Computed values

Calculations on Ba<sub>2</sub>CaCu<sub>2</sub>HgO<sub>6</sub> [P4/mmm, no. 123] with r2SCAN yield a calculated energy band gap of 0.28 eV.
Calculations on Rb2K2AuBi [P-6m2] with HSE06 yield a calculated energy band gap of 1.22 eV.
With HSE06, we obtain for Cs<sub>2</sub>SnI<sub>3</sub>Br<sub>3</sub> [R3m, no. 160] a calculated energy band gap of 1.29 eV. In experiments on Cs2SnI3Br3 (cubic, Fm-3m), the band gap is 1.43 eV.
Calculations on Cs<sub>2</sub>AgGaBr<sub>6</sub> [P2<sub>1</sub>/m, no. 11] with r²SCAN+rVV10 yield a calculated energy band gap of 2.30 eV.
With DD-r²SCANH with spin-orbit coupling, we obtain for Cs<sub>2</sub>NiPt<sub>2</sub>Se<sub>4</sub> [Fmmm, no. 69] a calculated energy band gap of 2.02 eV.
With HSE06, we obtain for BaLa2ZnS5 [I4/mcm] a calculated energy band gap of 2.33 eV.
Calculations on CsCuZn<sub>2</sub>Se<sub>3</sub> [P6<sub>3</sub>/mmc, no. 194] with HSE06 yield a calculated energy band gap of 0.31 eV.
With an optimally tuned hybrid with spin-orbit coupling, we obtain for SrHgF<sub>4</sub> [I4<sub>1</sub>/amd, no. 141] a calculated energy band gap of 6.55 eV.
Calculations on Ti<sub>3</sub>V<sub>3</sub>Sb<sub>2</sub> [R32, no. 155] with PBE yield a calculated energy band gap of 0.00 eV.
Calculations on AsSeI [P2<sub>1</sub>/c, no. 14] with HSE06 yield a calculated energy band gap of 2.05 eV.
Calculations on Tm<sub>2</sub>TeS<sub>2</sub> [Immm, no. 71] with r2SCAN (remark: 4f levels left out) yield a calculated energy band gap of 0.00 eV.
Calculations on BaCaP2O6 [P312] with HSE06 yield a calculated energy band gap of 6.15 eV.
With r2SCAN, we obtain for W2Ni2BeSi [Cmcm] a calculated energy band gap of 0.00 eV.
With GW (G0W0 from r²SCAN), we obtain for Ba<sub>2</sub>MgMoO<sub>6</sub> [R-3m, no. 166] a calculated energy band gap of 4.03 eV. Experimentally, Ba2MgMoO6 (Fm-3m) has a band gap of 2.7 eV (powder, diffuse reflectance).
With r²SCAN+rVV10, we obtain for Al2(BO3)F3 [R32] a calculated energy band gap of 7.82 eV.
Calculations on monoclinic Cu<sub>2</sub>SnS<sub>3</sub> with r²SCAN+rVV10 yield a calculated energy band gap of 0.00 eV.
Calculations on Sr<sub>2</sub>MgMn<sub>2</sub>P<sub>2</sub>O<sub>2</sub> [R-3m, no. 166] with r2SCAN yield a calculated energy band gap of 0.00 eV.
With HSE06, we obtain for NaLiBe2As2 [P-3m1] a calculated energy band gap of 2.01 eV.
With r2SCAN, we obtain for Cr<sub>3</sub>Ni [Pm-3m, no. 221] (no spin) a calculated energy band gap of 0.00 eV.
Calculations on LiSrInAs<sub>2</sub> [I-4m2, no. 119] with r2SCAN yield a calculated energy band gap of 0.55 eV.
Calculations on Na2AgLuCl6 [P21/c] with HSE06 yield a calculated energy band gap of 5.05 eV.
Calculations on SrCa<sub>2</sub>F<sub>6</sub> [P-3m1, no. 164] with HSE06 yield a calculated energy band gap of 9.23 eV.
Calculations on Ca<sub>4</sub>Mn<sub>3</sub>O<sub>9</sub> [Imm2, no. 44] with r²SCAN+U yield a calculated energy band gap of 1.60 eV.
With r2SCAN, we obtain for K<sub>2</sub>Ca<sub>2</sub>CuO<sub>2</sub>(CO<sub>3</sub>)<sub>2</sub> [Fmmm, no. 69] a calculated energy band gap of 0.47 eV.